DFT results

Ni5CuAl6 (Cmmm), (010) surface, 18.3 Å film | SevenNet-l3i5 (machine-learned potential) | γ_surf 1.53 J m-2
TmNaO2(001) surface (No. 141), 5.1 Å thick layer | GGA-PBE | ionization potential 4.15 eV
TaSiC2 (No. 156), arsenic incorporated on the carbon sublattice (site 3 of 6), site fraction 1/18 | GGA-PBE | D(E) averaged from about 0.4 eV below to about 0.4 eV above EF 0.325 states/eV per atom
SnGeS2Se2 (No. 10) | r²SCAN+D3(BJ) | theoretical band gap 0.31 eV
CuAl2-type NiTa2(101) surface, 9.6 Å thick layer | r2SCAN meta-GGA (remark: doubtful: it includes the strain energy of another functional's geometry) | γ_surf 2.96 J m-2
MoS2 (moly disulfide), chlorine incorporated on the sulfur sublattice in a sheet, with 7.14% chlorine | DFT-LDA (remark: doubtful: the moment doesn't fit the electron count, so bands are partly filled on this k-mesh) | net μ_spin per cell 0.556 μ_B | maximum spin magnetic moment on a single atom 0.140 μ_B
ZnCdS2(11-20) surface (No. 160), 7.9 Å thick layer | HSE06 hybrid DFT | theoretical band gap 3.18 eV
TaTiSi4 (No. 11), neutral vacancy on the silicon sublattice (site 4 of 4), pure-element reservoirs, 24-atom supercell | PET-OMat-S (machine-learned potential) | defect formation energy 0.89 eV
ZB indium monophosphide | PBE0@PBE | theoretical minimum direct band gap 1.985 eV [observed: band gap 1.34 eV (zincblende, 300 K, direct)]
Na2NbSbO6 (R3) | MACE-MPA-0 (machine-learned potential) | VRH shear modulus G 34.24 GPa | Hill Young's modulus EH 88.16 GPa | Γ-point frequency of the computational cell's topmost phonon branch 692.1 cm⁻¹ | mixing enthalpy with respect to R-3 NaNbO3 and R-3 NaSbO3 43.04 meV atom⁻¹ | ν (Hill average) 0.287 | speed of sound (longitudinal, polycrystalline) 5.123 km s⁻¹
W2InCuO8 (No. 15) | PET-MAD-S 1.6 (machine-learned potential) | average volume per atom 11.6 Å³/atom [observed: volume 11.68 Å³/atom (diffraction)]
YTiGe (P4/nmm), (100) surface, 4.0 Å film | GGA-PBEsol | mean distance to the closest neighbouring atom 2.684 Å | slab thickness between the outermost nuclei 2.108 Å | separation of the closest pair of atoms 2.618 Å